First-principles data

Na2InGaTe4 in I-42m, No. 121
functional: HSE
volume: 36.3 Å3/atom

Mg2Sn2P3As in C2, No. 5
functional: LDA
volume: 25.3 Å3/atom

In5As4Sb in I-4m2, No. 119
functional: LDA
volume: 28.5 Å3/atom

B3 aluminum arsenide, -1% biaxial strain in the (111) plane
functional: MACE-MPA-0+D3(BJ) (machine-learned potential)
volume: 22.5 Å3/atom
experiment: unstrained AlAs (F-43m): volume = 22.67 Å³/atom (diffraction)